Calculated properties

HSE06 gives Pb2HfTiO6 in Pmm2 a calculated minimum direct energy gap of 3.626 eV.
HSE06 predicts that ordered Al0.2Sc0.8N in R-3m has a calculated minimum direct energy gap of 2.459 eV.
PBE0@PBE gives Mg3Hf2O7 in Cmc21 (+4.5% biaxial strain in the (001) plane) a calculated minimum direct energy gap of 6.091 eV.
GW (G0W0@PBE) gives Pb2TiSnO6 in P4mm a calculated minimum direct energy gap of 3.349 eV.
PBE predicts that Ba2MgB6O12 in R-3 has a calculated minimum direct energy gap of 5.511 eV.
HSE06@PBE gives Li3Te4TaO12 in P1 (-0.75% biaxial strain in the (001) plane) a calculated minimum direct energy gap of 4.370 eV.
r2SCAN predicts that Y2Sc3InN6 in Cm has a calculated minimum direct energy gap of 1.047 eV.
HSE06@PBE gives Ba2LaTaO6 in R-3 (under biaxial strain of +3% in the (0001) plane) a calculated minimum direct energy gap of 5.101 eV.
When unstrained AlN (hexagonal, P63mc) is measured, the band gap is 6.0 eV. GW (G0W0@LDA) predicts that wurtzite AlN in P63mc (+3.6% shear strain between [0001] and [1-100]) has a calculated minimum direct energy gap of 5.628 eV.
GW (G0W0@PBE) predicts that zinc-blende Si0.5Ge0.5 has a calculated minimum direct energy gap of 2.117 eV.
GFN1-xTB (tight binding) gives ordered Ge0.25Si0.75 in Pmn21 (under biaxial strain of +0.75% in the (001) plane) a calculated minimum direct energy gap of 0.357 eV.
PBE+D3(BJ) gives ZrSSe in P-3m1 (remark: doubtful: the gap is so narrow that the bands may be crossed or inverted) a calculated minimum direct energy gap of 0.662 eV.
revPBE predicts that BiScO3 in P3m1 has a calculated minimum direct energy gap of 1.472 eV.
GFN1-xTB (tight binding) gives InB7N8 in Cmm2 (remark: doubtful: it relaxed to a cell whose proportions differ from the given one's by over 8%) a calculated minimum direct energy gap of 2.670 eV.
LDA gives CsTlCl3 in Fm-3m (ε = +2% along [110], all other strain components zero) a calculated minimum direct energy gap of 1.574 eV.
Experiment gives HfO2 (P21/c) a smallest direct gap of 5.61 eV (monoclinic, powder, 300 K, diffuse reflectance). GW (G0W0@PBE) gives monoclinic HfO2 in P21/c a calculated minimum direct energy gap of 5.738 eV.
HSE06@PBE predicts that TlReS4 in I41/amd (external pressure of 1 GPa) has a calculated minimum direct energy gap of 1.714 eV.
PBEsol gives ordered Ge0.25Si0.75O2 in Immm (under biaxial strain of +0.75% in the (001) plane) a calculated minimum direct energy gap of 3.649 eV.
r2SCAN predicts that BaTi2O5 in C2 (-2.4% biaxial strain in the (100) plane) has a calculated minimum direct energy gap of 2.949 eV.
LDA predicts that Ge2ZrTiO6 in P4/mmm (external pressure of 6 GPa) has a calculated minimum direct energy gap of 1.477 eV.
GW (G0W0@PBE) gives SnGeSi2O8 in Pm (under biaxial strain of -2% in the (010) plane) a calculated minimum direct energy gap of 4.409 eV.
HSE03 predicts that a 2D slab of TiZr2S6 has a calculated minimum direct energy gap of 1.292 eV.
HSE06 gives Cu2AlGaO4 in P-3m1 (under biaxial strain of -3% in the (0001) plane) a calculated minimum direct energy gap of 3.878 eV.
PBEsol predicts that Ga6AlAs7 in R3m (+3% uniaxial strain along [1-100], other dimensions held) has a calculated minimum direct energy gap of 0.244 eV.
LDA gives Hf3Sn3N8 in R3 a calculated minimum direct energy gap of 1.182 eV.
HSE06@PBE predicts that Ge3Si3N8 in P-6 has a calculated minimum direct energy gap of 4.747 eV.
r2SCAN+D4 gives In3GaN4 in Pm (+1.5% shear strain between [001] and [010]) a calculated minimum direct energy gap of 0.363 eV.
GW (G0W0@PBE) predicts that HfZrS4 in P3m1 has a calculated minimum direct energy gap of 2.611 eV.
GFN1-xTB (tight binding) predicts that ordered Sn0.125Si0.875C in Cm (under biaxial strain of +0.5% in the (001) plane) has a calculated minimum direct energy gap of 2.087 eV.
r2SCAN predicts that scheelite-type HfGeO4 (ε = +2.25% along [110], all other strain components zero) has a calculated minimum direct energy gap of 4.903 eV.
PBE0 predicts that GeSc2Se2Te2 in Imm2 (+1% uniaxial strain along [010]) has a calculated minimum direct energy gap of 1.638 eV.
GW (G0W0@LDA) predicts that MgHgTe2 in P3m1 has a calculated minimum direct energy gap of 0.677 eV.